With HSE06+D3, we obtain for C2H7N3O2 in P-1, No. 2 ((010)-plane biaxial strain: +2.4%, cell clamped out of plane) a calculated minimum direct energy gap of 5.328 eV, an energy relative to the unstrained structure of 0.455 meV atom⁻¹ and an average in-plane stress (σxx + σyy)/2 (tensile > 0) of 0.970 GPa.

Calculations on MgCdHg2S4 in P3m1 with r²SCAN yield a directionally averaged hole effective mass (harmonic mean) of 0.270 m0.

With SOGGA, we obtain for Ag2GaInSe4 in I-4, No. 82 a V/N of 26.1 Å3/atom.

Calculations on CuRh3Zn4 in Cmcm, No. 63 with PET-OMat-S (machine-learned potential) yield a G_VRH of 62.13 GPa, a Hill-averaged Young's modulus of 164.6 GPa, a Poisson's ratio (Voigt–Reuss–Hill average) of 0.324, a longitudinal wave velocity of the polycrystalline aggregate of 4.969 km s⁻¹, a polycrystalline shear wave velocity of 2.534 km s⁻¹ and a Debye temperature from elastic constants of 354.2 K.

With r²SCAN, we obtain for Y3Tl in Pm-3m (+1.5% biaxial strain in the (111) plane) an electronic density of states near the Fermi level (within about 0.2 eV) of 1.530 states/eV per atom, a mean carrier speed at the Fermi energy of 2.207 10⁵ m/s, an energy relative to the unstrained structure of 3.923 meV atom⁻¹ and an average in-plane stress (σxx + σyy)/2 (tensile > 0) of 1.339 GPa.

Calculations on CO2 in Fm-3m with N12-SX yield an electronic density of states near the Fermi level (within about 0.2 eV) of 0.412 states/eV per atom and a mean carrier speed at the Fermi energy of 4.261 10⁵ m/s.

With rVV10, we obtain for NbS2Se2V in P-3m1, No. 164 an electronic density of states near the Fermi level (within about 0.2 eV) of 0.603 states/eV per atom, a spin polarisation near the Fermi level of 4.10 %, a highest spin magnetic moment among all atomic sites of 0.818 Bohr magnetons, a magneto-crystalline anisotropy energy (MAE) per volume (positive values favour an easy axis) of -0.341 MJ/m³, an atomic orbital magnetic moment (most magnetic element) of -0.010 Bohr magnetons and a G_VRH of 26.69 GPa.

With r²SCAN, we obtain for Al3As6BGa2 in Cm, No. 8 ((010) plane strained biaxially by +1.2%) a distance from arsenic to the furthest atom in its first coordination sphere of 2.570 Å and a strain component in the direction normal to (010) of -0.615 %.

Calculations on Ca5CrSe6 in C2/m, No. 12 with EV93 yield a net spin moment of 0.33 Bohr magnetons per atom.

With r²SCAN, we obtain for Ta3Ru3Pd2 in Pmmm (-0.75% biaxial strain in the (100) plane) an electronic density of states near the Fermi level (within about 0.2 eV) of 0.695 states/eV per atom, an energy relative to the unstrained structure of 2.100 meV atom⁻¹ and an average in-plane stress (σxx + σyy)/2 (tensile > 0) of -2.890 GPa.

Calculations on layered perovskite O4RuSr2 in I4/mmm, No. 139 (at 10 GPa) with PBEsol yield an electronic density of states near the Fermi level (within about 0.2 eV) of 0.434 states/eV per atom.

Calculations on K2O in P4_2/mnm, No. 136 with LDA (remark: doubtful) yield a directionally averaged hole effective mass (harmonic mean) of 2.540 m0.

As measured, unstrained AsGa (zincblende, F-43m) has a band gap of 1.43 eV. Calculations on SC16 AsGa in Pa-3, No. 205 ((001) plane strained biaxially by +2.4%) with GAM yield a calculated bandgap of 0.00 eV.

With mTASK, we obtain for C8H6N2O2S4 in P-1, No. 2 (at 6 GPa) a calculated minimum direct energy gap of 1.222 eV.

In the lab, unstrained MnB (Cmcm) shows a saturation moment per atom of 0.77 μB (10 K, vibrating-sample magnetometry). With HISS, we obtain for MnB in Cmcm (+2% biaxial strain in the (001) plane) a net spin moment of 1.41 Bohr magnetons per atom.

With MS-B86bl, we obtain for Co3Fe3Mn in Fmm2, No. 42 (+2.4% strain applied along the [010] axis) a net spin moment of 2.37 Bohr magnetons per atom.